First-principles data

- C2H6K3O8P in P-1: r²SCAN+rVV10 (remark: without LO-TO splitting) top optical phonon 3563 cm-1
- Bi2SbSe3 in P-3m1: r²SCAN+rVV10 (remark: without LO-TO splitting) top optical phonon 195 cm-1
- type-II clathrate silicon: r2SCAN (remark: without LO-TO splitting) top optical phonon 488 cm-1; vs measured: Si (diamond cubic, Fd-3m): highest zone-centre phonon 520 cm⁻¹ (single crystal, micro-Raman)
- sinhalite (MgAlBO4): r2SCAN (remark: without LO-TO splitting) top optical phonon 1089 cm-1
- LuOBr (lutetium oxybromide) in P4/nmm: r²SCAN+rVV10 (remark: without LO-TO splitting) top optical phonon 585 cm-1
- Na3B3O4(OH)4 in Cc: r2SCAN (remark: without LO-TO splitting) top optical phonon 3444 cm-1
- C2H5LiS (lithium ethanethiolate) in P21/c: r²SCAN+rVV10 (remark: without LO-TO splitting) top optical phonon 3109 cm-1
- CdGa4As4S in R3m: r2SCAN (remark: without LO-TO splitting) top optical phonon 351 cm-1
- La3BiO3 in C2/m: r2SCAN (remark: without LO-TO splitting) top optical phonon 457 cm-1
- Ca2B2O5 (calcium pyroborate) in P21/c: r2SCAN (remark: without LO-TO splitting) top optical phonon 1389 cm-1
- Ti3Pt4Sb4 in I-42m: r2SCAN (remark: without LO-TO splitting) top optical phonon 274 cm-1
- CsB3O5 (cesium triborate) in P212121: r2SCAN (remark: without LO-TO splitting) top optical phonon 1521 cm-1
- LaVF5 in C2/c: r²SCAN+U (remark: without LO-TO splitting) top optical phonon 511 cm-1
- InTeI in P21/c: r²SCAN+rVV10 (remark: without LO-TO splitting) top optical phonon 191 cm-1
- CaIrO3-type magnesium metagermanate: r2SCAN (remark: without LO-TO splitting) top optical phonon 753 cm-1; vs measured: MgGeO3 (R-3): highest zone-centre phonon 719 cm⁻¹ (powder, 293 K, Raman spectroscopy)
- L10 VPt: r2SCAN (remark: without LO-TO splitting) top optical phonon 228 cm-1
- KFeBr3 in Pnma: r²SCAN+U+rVV10 (remark: without LO-TO splitting) top optical phonon 239 cm-1
- YBiSn2O7 in Imma: r2SCAN (remark: has imaginary modes; without LO-TO splitting) top optical phonon 737 cm-1
- TlDyTe2 in R-3m: r²SCAN+rVV10 (remark: without LO-TO splitting) top optical phonon 143 cm-1
- Li2NbO3 in Immm: r2SCAN (remark: has imaginary modes; without LO-TO splitting) top optical phonon 603 cm-1
- hexagonal Ga2S3 in P61: r2SCAN (remark: without LO-TO splitting) top optical phonon 406 cm-1; vs measured: Ga2S3 (Cc): highest zone-centre phonon 411 cm⁻¹ (powder, infrared spectroscopy)
- AuTeI in P21/c: r²SCAN+rVV10 (remark: without LO-TO splitting) top optical phonon 184 cm-1
- SrRhTeO6 in P312: r2SCAN (remark: without LO-TO splitting) top optical phonon 672 cm-1
- TlCoF3 in Pm-3m: r²SCAN+U (remark: without LO-TO splitting) top optical phonon 381 cm-1